Calculated properties

1. hexagonal LuO₂Rb in P6₃/mmc: an estimate of Ce³⁺'s light (r²SCAN+U ΔSCF and a learned potential's force constants, scaled to measurement) estimated Ce³⁺ 5d→4f emission energy 2.01 eV
2. orthorhombic ZnSb₂O₄ (zinc antimonite) in Pnma: r²SCAN+rVV10 crystal density 5.81 g/cm^3, decomposition energy (negative if stable) 41 meV atom⁻¹, E_coh 4.11 eV atom⁻¹
3. monoclinic Br₇Cu₂H₄Mg₂N in Pc: HSE06 hybrid DFT theoretical Eg 3.55 eV
4. orthorhombic CdGeIn₂P₄ in Pmn2₁: r²SCAN+rVV10 shear modulus of elasticity 36 GPa, Young's modulus (Y) 92 GPa
5. orthorhombic PtSSi in Pbca: r²SCAN+rVV10 crystal density 8.58 g/cm^3, decomposition energy (negative if stable) 9 meV atom⁻¹, E_coh 5.50 eV atom⁻¹
6. tetragonal OsSi₂W₅ in P4mm: DFT-LDA shear modulus of elasticity 134 GPa, Young's modulus (Y) 350 GPa
7. Sm2HfN3 in C2/m: r2SCAN meta-GGA formation enthalpy -1.83 eV atom⁻¹
8. ilmenite-type CuO₃V in R3̄, (0001) face: the study of adsorption in HSE06+D4 (starting from r²SCAN's structures) HSE06-D4 adsorption energy of CO -1.20 eV, HSE06-D4 adsorption energy of H₂O -0.66 eV, E_ads(CO) − E_ads(H₂O) (HSE06+D4) -0.54 eV